DFT results

Compound, Space group, System, Method, Remark, Result, experiment
AlCo, No. 123, -, DFT (LDA), -, Θ_D (elastic) 648.3 K, "AlCo (Pm-3m): Debye temperature 630 K (calorimetric, adiabatic low-temperature calorimetry)"
In2MnFeO6, No. 187, -, LDA+U, not the ground state, density of states N(E) averaged over approximately E_F ± 0.4 eV 0.068 states/eV per atom; DOS spin polarization near E_F -22.79 %; largest local magnetic moment (spin contribution) 4.087 Bohr magnetons, -
TaNbW2SeS7, Pm, -, r²SCAN+D3(BJ), -, volume per atom 19.0 Å^3/atom, -
Mg3Ni18Pt2B6, No. 8, two widely spaced dopants, DFT (r2SCAN), doubtful, density of states N(E) averaged over approximately E_F ± 0.4 eV 0.684 states/eV per atom, -
MnFeTa2O8, No. 8, -, DFT-PBEsol, -, net magnetization 0.68 μ_B/atom, -
wurtzite AlP, P63mc, "(10-10) surface, 16.8 Å film", DFT (r2SCAN), -, ionization potential 5.94 eV, -
Hf4ZrC2N3, No. 44, -, PET-OMat-S (machine-learned potential), -, formation energy from the elements -1.54 eV per atom, -
Mo2WSe3Te3, -, 2D sheet, DFT-PBEsol, doubtful: the cell and its end members may not have kept one structure, E_mix (reference: WSeTe and MoSeTe sheets of the same type) -1.625 meV atom⁻¹, -
TiTaC2, No. 123, -, DFT (r2SCAN), -, density of states N(E) averaged over approximately E_F ± 0.2 eV 0.281 states/eV per atom; mean Fermi velocity ⟨v_F⟩ 7.203 10⁵ m/s, -
TiMoTe4, No. 187, -, DFT (LDA), -, formation energy from the elements -0.45 eV per atom, -
ordered InSb0.25As0.75, No. 215, -, PET-OMAD-S (machine-learned potential), -, aggregate shear-wave velocity V_S 2.096 km s⁻¹; Θ_D (elastic) 224.7 K, -
Hf2TiC3, No. 71, "(001)-oriented surface, 9.6 Å thick film", DFT-PBEsol, -, surface energy per unit area 3.80 J m⁻², -
MoSeTe, No. 160, "2D sheet, 2-layer", PBE+D3(BJ), doubtful, ionization potential 5.36 eV, -
B1 lithium chloride, -, "(110)-oriented surface, 3.6 Å thick film", DFT (r2SCAN), -, ionization potential 7.38 eV, -
WGeSi, No. 107, "(100)-oriented surface, 4.9 Å thick film", DFT-PBE, -, WF 4.77 eV, -
Ce2BiO2, No. 139, "(101)-oriented surface, 3.8 Å thick film", DFT-PBEsol, -, surface energy per unit area 0.91 J m⁻², -
YPtIn, P31m, "neutral Pt vacancy (next to 3 In and 6 Y), 27-atom cell, from the pure elements", DFT-PBEsol, -, E_form 2.69 eV, -
ScTaFeCo, No. 99, "neutral antisite cobalt on the tantalum sublattice, calculated in a cell of 32 atoms", DFT (r2SCAN), -, density of states N(E) averaged over approximately E_F ± 0.4 eV 0.587 states/eV per atom; DOS spin polarization near E_F 15.40 %; total magnetic moment per cell 12.96 Bohr magnetons; largest local magnetic moment (spin contribution) 2.141 Bohr magnetons, -
MoAl5, No. 2, "germanium replacing aluminum (next to 9 Al and 3 Mo), sublattice concentration 1/30", DFT (r2SCAN), -, density of states N(E) averaged over approximately E_F ± 0.4 eV 0.262 states/eV per atom, -
Sn2SiGeO8, No. 71, -, DFT (r2SCAN), -, harmonic mean of the directional hole effective masses 1.373 m_0; enthalpy of mixing ΔH_mix from the Cmmm end members SnGeO4 and SnSiO4 3.340 meV atom⁻¹, -
yttrium hexaboride, No. 221, "erbium replacing yttrium, dopant: Er, 25%", DFT (LDA), doubtful, density of states N(E) averaged over approximately E_F ± 0.4 eV 0.373 states/eV per atom; DOS spin polarization near E_F -69.07 %, -
MgZr2TiBi2, No. 71, "(100)-oriented surface, 4.2 Å thick film", DFT-PBE, -, mean NN distance 2.963 Å; z_max − z_min of the slab's atomic positions 2.874 Å; min. internuclear distance 2.922 Å, -
In2GaP3, No. 156, -, DFT-PBEsol, -, theoretical width of the largest electronic gap close to E_F 0.538 eV; theoretical energy separation between the highest filled and lowest empty states 0.538 eV, -
ordered MgS0.25Se0.75, No. 187, "(11-20)-oriented surface, 8.9 Å thick film", DFT-PBEsol, -, ionization potential 5.52 eV, -